First-principles data

According to DFT (r2SCAN), CsBaFeO3 (space group Cmce) has a maximum site-projected spin moment of 3.850 μB.

At the PBE0@PBE level, CaMg2Sb2 (space group P-3m1) shows a computed band gap of 2.03 eV.

According to GW (G0W0 from PBE), cubic strontium stannate (space group #221) (-1% [001] uniaxial strain) has a computed band gap of 2.52 eV. Experiment gives SrSnO3 (Pnma) an optical gap of 3.88 eV (298 K, direct allowed transition, undoped, UV-visible absorption).

At the PBE+D3(BJ) level, InSbSe2Te (space group #160) (remark: without LO-TO splitting) shows a highest optical phonon frequency at Γ of 189 1/cm.

According to PET-OMat-S (machine-learned potential), an atomically thin sheet of Mo2S3Se (uniaxial strain of +1.5% parallel to the shortest primitive vector) has a strain energy per atom of 2.205 meV per atom and a σ_2D (uniaxial, tensile positive) of 1.552 N/m.

At the PBE+U level, Gd3Cu4Ga7 (space group C2/m) shows a maximum site-projected spin moment of 6.960 μB.

According to DFT (PBEsol), AuCu3-type In3Y has an a-axis lattice constant of 4.566 Å, a mass per unit volume of 7.559 g/cc and a mean nearest-neighbour distance of 3.229 Å. Experimentally, it has a = 4.592 Å (experimental value quoted from Havinga et al. 1970).

According to PBE0@PBE, HgTe (space group P3221) has a computed band gap of 1.71 eV. In the lab, HgTe (F-43m) shows a band gap of 0.0 eV (300 K).

At the DFT (PBEsol) level, InScLa2O6 (space group #123) shows a volume of 13.6 A^3/atom.

According to MACE-MPA-0 (machine-learned potential), SnTiO3 (space group Amm2) has a volume of 13.7 A^3/atom.

According to DFT (r2SCAN), NaCl-type gallium arsenide has a volume of 18.9 A^3/atom. Measurements on GaAs (F-43m) find a volume of 22.59 Å³/atom (diffraction).

At the DFT (PBE) level, L12 FeNi3 (+2% equibiaxial strain in (001)) shows an electronic density of states near the Fermi level (within about 0.2 eV) of 0.745 states/eV per atom, a DOS spin polarization near E_F of -59.36 %, a maximum site-projected spin moment of 2.961 μB, a strain energy per atom of 6.220 meV per atom and an avg. in-plane stress (+ = tension) of 4.474 GPa. Experimentally, unstrained FeNi3 (Cu3Au type (L1_2), Pm-3m) has an ordered moment of 2.97 μB (for Fe, 298 K, neutron diffraction and magnetization).